{"compound": "K (potassium metal)", "space_group": "Im3̄m", "system": "-1% biaxial strain in the (001) plane", "method": "HSE06", "calculated band gap [eV]": 0.0, "measured": "unstrained K (Im-3m): band gap 0 eV (a metal, no gap)"}
{"compound": "ordered GaAs₀.₄Sb₀.₆", "space_group": "R3m", "method": "AM05", "calculated band gap [eV]": 0.0}
{"compound": "CoGe2", "space_group": "Pnnm", "system": "on the lattice of IrGe2", "method": "HSE12s", "calculated band gap [eV]": 0.0, "measured": "unstrained CoGe2 (phase not stated): band gap 0 eV (metallic, no gap)"}
{"compound": "Ga4AlBSb6", "space_group": "P3m1", "method": "HSE06", "remark": "doubtful", "calculated band gap [eV]": 0.2}
{"compound": "Nb₄CuAg", "space_group": "P4mm", "method": "HSEsol", "calculated band gap [eV]": 0.0}
{"compound": "CoSn", "space_group": "P2₁/m", "method": "AM05", "calculated band gap [eV]": 0.0, "measured": "CoSn (P6/mmm): band gap 0 eV (metallic, no gap)"}
{"compound": "monoclinic hafnia", "space_group": "P2₁/c", "system": "+1% biaxial strain in the (010) plane", "method": "r2SCAN", "calculated band gap [eV]": 4.6, "measured": "unstrained HfO2 (monoclinic, P21/c): band gap 6.0 eV (approximate)"}
{"compound": "SrAuP", "space_group": "P-6m2", "method": "BEEF-vdW", "calculated band gap [eV]": 0.0}
{"compound": "RbAlPH", "space_group": "P6₃mc", "system": "+3% biaxial strain in the (0001) plane, other dimensions held", "method": "HSE06", "calculated band gap [eV]": 3.0}
{"compound": "fluorite thoria", "method": "RS-DDH", "calculated band gap [eV]": 6.5, "measured": "band gap 5.4 eV (fluorite (cubic), single crystal, spectroscopic ellipsometry)"}
{"compound": "HgTeSe₂", "space_group": "C2/m", "method": "RS-DDH", "calculated band gap [eV]": 0.7}
{"compound": "AgAl₅", "space_group": "C2/m", "system": "on the lattice of NiAl5", "method": "HSE12s", "calculated band gap [eV]": 0.0}
{"compound": "ordered In₁.₅Al₀.₅S₃", "space_group": "Cm", "system": "on the lattice of In3AlSe6", "method": "HSE06+D3(BJ)", "calculated band gap [eV]": 1.8}
{"compound": "NbWAsP", "space_group": "Imm2", "method": "LDA (VWN)", "calculated band gap [eV]": 0.0}
{"compound": "15R-zinc sulphide", "method": "HSE06", "calculated band gap [eV]": 3.5, "measured": "ZnS (sphalerite, F-43m): band gap 3.6 eV"}
{"compound": "GaAl₂N₃", "space_group": "Imm2", "system": "at 20 GPa", "method": "TASK", "calculated band gap [eV]": 4.6, "measured": "GaAl2N3 (alloy, P63mc): band gap 4.87 eV (film, optical transmittance and reflectance)"}